Calculated properties

We ran r²SCAN on barium bismuth oxide (BaBi2O6) (space group P-31m) (remark: doubtful) and found that its reciprocal of the direction-averaged inverse hole effective mass is 2.406 m0.

When ZrHfS3Se (space group Pm) (+1% [001] uniaxial strain) is calculated with rVV10, the average volume per atom is 23.9 Å3/atom.

When magnesium cadmium selenide (Mg3CdSe4) (space group R-3m) (at the lattice parameters of Mg3ZnSe4) is calculated with r²SCAN, the static ε_r is 16.7.

When barium hafnium titanium oxide (Ba3HfTi2O9) (space group P-3m1) is calculated with r²SCAN, the average electron effective mass is 0.70 m0.

We ran GGA-PBEsol on cubic TaC (+1.6% (110) biaxial strain, out-of-plane dimension fixed) and found that its DOS near E_F (about ±0.2 eV) is 0.322 states/eV per atom, its avg. Fermi velocity v_F is 9.309 10⁵ m/s, its free-carrier plasma energy averaged over all directions is 8.092 eV, its ρ_0λ averaged over transport directions is 7.140 10⁻¹⁶ Ω m², its E_strain is 13.73 meV/atom and its mean in-plane stress σ_∥ (positive = tensile) is 12.15 GPa. Experiment gives unstrained TaC (Fm-3m) a plasma energy of 7.9 eV (fit to optical phase data).

When HgLi2SiS3Se (space group Cm) is calculated with HSE06, the E_form is -0.93 eV/atom.

We ran HSE06 on Mg2AgZn3 intermetallic (space group R-3m) and found that its DOS near E_F (about ±0.2 eV) is 0.221 states/eV per atom.

When sodium bismuth sulfide (NaBiS2) (space group Pm) is calculated with PET-OMat-S (machine-learned potential), the B_0 is 24 GPa.

When PtRbO6I (space group P312) ((11-20) in-plane biaxial strain of +0.8%) is calculated with N12-SX, the calculated E_gap is 3.87 eV.

When KBC (space group P63/mmc) is calculated with SCAN, the calculated minimum direct band gap is 1.108 eV.

We ran HSEsol on AgSn2 intermetallic (space group Fm-3m) ((111) in-plane biaxial strain of +0.8%) (remark: doubtful) and found that its DOS near E_F (about ±0.2 eV) is 0.470 states/eV per atom and its avg. Fermi velocity v_F is 11.36 10⁵ m/s.

When calcium zirconium oxide (CaZrO3) (space group R-3c) is calculated with r2SCAN+D3(BJ), the reciprocal of the direction-averaged inverse hole effective mass is 0.775 m0.